DFT results

Q: What does GW (G0W0 from PBE) give for 3R-YCuO2 (under biaxial strain of -2.4% in the (10-10) plane)?
A: The theoretical energy band gap is 3.63 eV.
In experiments on unstrained YCuO2 (phase not stated), the optical gap is 3.5 eV.

Q: What does mBEEF give for V2S3 (R-3c, no. 167)?
A: The V/N is 15.6 A^3/atom.

Task: estimate the OFR2 result for Mg2Al (Cmcm).
Answer: V/N 19.7 A^3/atom

Q: What does rev-vdW-DF2 give for MoFeIrGe (F-43m, no. 216) (remark: not the ground state)?
A: The V/N is 13.8 A^3/atom.

Q: What does r2SCAN+D3(BJ) give for C6H8N2O2 (P21/c, no. 14) (remark: doubtful)?
A: The unit-cell edge length a is 3.969 Å.
In experiments on it, a = 3.997, b = 8.918, c = 8.925 Å (single crystal, 173 K, single-crystal X-ray diffraction, on the paper's own axes).

Q: What does rev-vdW-DF2 give for Ga3AlSe3S (P3m1, no. 156) (at 1.5 GPa)?
A: The V/N is 23.1 A^3/atom.

Task: estimate the WC result for wurtzite CdTe (P63mc, no. 186).
Answer: compression modulus 42 GPa
When CdTe (zincblende, F-43m) is measured, the bulk modulus is 42 GPa.

Q: What does optB88-vdW give for RuOCl2 (Immm, no. 71) (at 6 GPa)?
A: The density of states within about 0.2 eV of the Fermi energy is 0.258 states/eV per atom and the avg. Fermi velocity v_F is 6.873 10⁵ m/s.

Task: estimate the r2SCAN result for Sc8Pt4Cu2ZnCd (P2/m, no. 10).
Answer: shortest bond length from Pt to its first coordination sphere 2.781 Å and longest Pt–neighbour distance in the first coordination sphere 3.329 Å

Q: What does AM05 give for In2BiO5 (C2/c, no. 15) (remark: doubtful: it includes the strain energy of another functional's geometry)?
A: The formation energy is -1.25 eV atom⁻¹.

Task: estimate the WC result for chalcopyrite CdSnAs2 (I-42d, no. 122).
Answer: R(589 nm) 38.39 %, real refractive index (589 nm) 3.375, Im(ñ) at 589 nm 1.665, real refractive index (193 nm) 1.051 and Im(ñ) at 193 nm 2.308
In the lab, it shows a refractive index of 3.7 (experimental value quoted from a compilation).

Q: What does MACE-MPA-0 (machine-learned potential) give for Na4HgP2 (R-3m, no. 166)?
A: The V/N is 26.1 A^3/atom.
In experiments on Na4HgP2 (R-3m), the volume is 26.32 Å³/atom (diffraction).

Q: What does WC give for YCuNiGe2 (I-4m2) (remark: doubtful: it includes the strain energy of another functional's geometry)?
A: The formation energy is -0.65 eV atom⁻¹.

Task: estimate the TASK result for MgCdZn2Se2S2 (Cm).
Answer: hole conductivity effective mass (directional harmonic mean) 0.695 m0

Q: What does r2SCAN50 give for C40 CrSi2?
A: The theoretical E_g (direct) is 4.335 eV.
Experiment gives it a smallest direct gap of 0.67 eV (optical absorption).

Task: estimate the OFR2 result for Y4PdGa3 (Imm2).
Answer: density of states within about 0.2 eV of the Fermi energy 0.712 states/eV per atom

Q: What does PBEsol give for Na2Zn2AsP (P-4m2, no. 115)?
A: The arithmetic mean of the Voigt and Reuss shear moduli is 17.32 GPa, the Young's modulus E in the Hill approximation is 46.77 GPa, the c11 is 77.09 GPa, the c12 is 51.60 GPa and the c13 is 27.08 GPa.

Task: estimate the r2SCAN result for C3Si5 (Pmm2, no. 25).
Answer: density 2.825 g/cc, ⟨d_NN⟩ 1.954 Å, unit-cell edge length a 3.199 Å, unit cell dimension b 3.344 Å, cell length c 9.695 Å and ⟨d_NN⟩ (C site, 4-fold coordination) 1.912 Å

Q: What does PBEsol give for MnCo4Ge6 (I-42m, no. 121)?
A: The lowest zone-centre optic mode frequency (negative when imaginary) is 89.05 1/cm.

Task: estimate the LDA result for CsNa2Bi (Fm-3m) (on the lattice of CsNa2Sb).
Answer: electron band mass 0.03 m0

Task: estimate the PET-MAD-S 1.6 (machine-learned potential) result for Mg3HgZnSe5 (R3m, no. 160).
Answer: compression modulus 49 GPa

Task: estimate the PBEsol result for NaYO2 (P63/mmc, no. 194) (at 10 GPa).
Answer: arithmetic mean of the Voigt and Reuss shear moduli 60.57 GPa, Young's modulus E in the Hill approximation 157.5 GPa, c11 285.8 GPa, c12 92.31 GPa and c13 63.46 GPa

Task: estimate the PET-OMat-S (machine-learned potential) result for K4NiP2 (R-3m) (remark: not the ground state; without LO-TO splitting).
Answer: highest-frequency Γ mode without LO–TO splitting 431 1/cm

Task: estimate the HSE06+D3(BJ) result for C2As2F12N2Te4 (P21/c, no. 14) (at 8 GPa) (remark: doubtful: the cell isn't fully relaxed; without LO-TO splitting).
Answer: highest-frequency Γ mode without LO–TO splitting 2461 1/cm

Q: What does HSE06 give for ZrCu4Cd (F-43m, no. 216)?
A: The V/N is 14.6 A^3/atom.

Task: estimate the r2SCAN result for Pb3Hg2S4Te (Imm2, no. 44).
Answer: electron band mass 0.49 m0

Task: estimate the rVV10 result for CS2 (P42/mnm).
Answer: V/N 25.8 A^3/atom

Q: What does r2SCAN give for CuFe6Ni7 (P4/mmm, no. 123) (at 1.5 GPa)?
A: The V/N is 11.1 A^3/atom.

Q: What does PBEsol give for YB6 (Pm-3m, no. 221)?
A: The compression modulus is 178 GPa.
Experiment gives YB6 (Pm-3m) a bulk modulus of 165.9 GPa (cubic CaB6-type, 300 K, synchrotron X-ray diffraction in diamond anvil cell).

Task: estimate the PBEsol result for FeSi5 (I4/mcm).
Answer: V/N 12.9 A^3/atom

Q: What does EAM (force field) give for Co2PtPd (P4/mmm) (-0.5% uniaxial strain along [001])?
A: The V/N is 13.0 A^3/atom.

Task: estimate the r2SCAN result for Sr6AgIn (I4/mmm, no. 139) (+1.5% strain applied along the [110] axis).
Answer: theoretical energy band gap 0.00 eV